{"formula": "intermetallic AuGa₂ (111)", "sg": "Fm3̄m, No. 225", "case": "7.2 Å thick film", "xc": "PBE+D3(BJ)", "work function φ [eV]": 4.10}
{"formula": "TiMoN2", "sg": "P-3m1", "case": "(10-10) surface, 9.8 Å film", "xc": "LDA", "work function φ [eV]": 4.51}
{"formula": "copper diphosphide (110)", "sg": "P2₁/c, No. 14", "case": "10.6 Å thick film", "xc": "GGA-PBEsol", "work function φ [eV]": 4.72}
{"formula": "ordered MoS₀.₇₅Te₁.₂₅", "case": "As_Te defect (site 2 of 5) in a sheet, 10% As substitution", "xc": "GGA-PBEsol", "remark": "doubtful", "work function φ [eV]": 5.01}
{"formula": "In2GaSb3", "sg": "I-4m2", "case": "(100) surface, 6.8 Å film", "xc": "GGA-PBEsol", "work function φ [eV]": 4.60}
{"formula": "rubidium graphite (101̄0)", "sg": "P6/mmm, No. 191", "case": "8.5 Å thick film", "xc": "LDA", "work function φ [eV]": 3.33}
{"formula": "Ti₂CSn MAX phase (112̄0)", "case": "4.8 Å thick film", "xc": "r²SCAN", "work function φ [eV]": 3.49}
{"formula": "W₃Ge₂Si₄ (010)", "sg": "Fmm2, No. 42", "case": "6.9 Å thick film", "xc": "GGA-PBE", "work function φ [eV]": 4.34}
{"formula": "indium gallium selenide In₂GaSe₄", "case": "neutral Vac_Se defect (next to 1 Ga) in a sheet, 28 atoms/cell", "xc": "GGA-PBEsol", "remark": "doubtful", "work function φ [eV]": 4.20}
{"formula": "TaMoS4", "case": "sheet", "xc": "GGA-PBEsol", "work function φ [eV]": 5.98}
{"formula": "intermetallic Fe₄Ni (110)", "sg": "I4/m, No. 87", "case": "13.5 Å thick film", "xc": "GGA-PBE", "work function φ [eV]": 4.04}
{"formula": "magnesium nickel oxide MgNiO₂", "sg": "R3̄m, No. 166", "case": "(112̄0)-oriented surface, 6.0 Å thick film", "xc": "GGA-PBE", "work function φ [eV]": 4.15}
{"formula": "intermetallic Ag₂InSn", "case": "(010) film, about 10 Å thick, orientation given in the ordered crystal's axes, with aluminum in place of the outermost indium", "xc": "GGA-PBEsol", "work function φ [eV]": 4.36}
{"formula": "molybdenum (110)", "case": "15.5 Å thick film", "xc": "GGA-PBEsol", "work function φ [eV]": 4.66, "measured": "work function 4.95 eV ((110) face)"}
{"formula": "mercury antimonide HgSb₄", "sg": "P2₁/c, No. 14", "case": "(001)-oriented surface, 9.5 Å thick film", "xc": "HSE03", "work function φ [eV]": 4.65}
{"formula": "ordered Cd₀.₅Zn₀.₅", "case": "(11-20) film, thickness of about 9 Å, with substitution of the outermost Cd by In", "xc": "GGA-PBE", "remark": "doubtful", "work function φ [eV]": 4.10}
{"formula": "VWS2Se2", "case": "sheet", "xc": "revPBE", "remark": "doubtful", "work function φ [eV]": 5.63}
{"formula": "In₃TeSeS (112̄0)", "sg": "P3m1, No. 156", "case": "8.3 Å thick film", "xc": "GGA-PBEsol", "work function φ [eV]": 4.33}
{"formula": "ordered Hf₀.₅Ti₁.₅N (010)", "sg": "Amm2, No. 38", "case": "13.9 Å thick film", "xc": "GGA-PBEsol", "work function φ [eV]": 3.64}
{"formula": "intermetallic RuCuAl₄ (100)", "sg": "I422, No. 97", "case": "11.9 Å thick film", "xc": "GGA-PBEsol", "work function φ [eV]": 4.20}
{"formula": "L11 PtCu (101̄0)", "case": "4.7 Å thick film", "xc": "r²SCAN", "work function φ [eV]": 5.30}
{"formula": "intermetallic PdPb₂ (101)", "sg": "I4/mcm, No. 140", "case": "4.5 Å thick film", "xc": "LDA", "work function φ [eV]": 4.19}
{"formula": "cobalt niobium oxide CoNbO₄", "sg": "C2/m, No. 12", "case": "(100)-oriented surface, 11.5 Å thick film", "xc": "GGA-PBEsol", "work function φ [eV]": 6.83}
{"formula": "β-molybdenum diboride (112̄0)", "sg": "R3̄m, No. 166", "case": "7.5 Å thick film", "xc": "LDA", "work function φ [eV]": 5.25}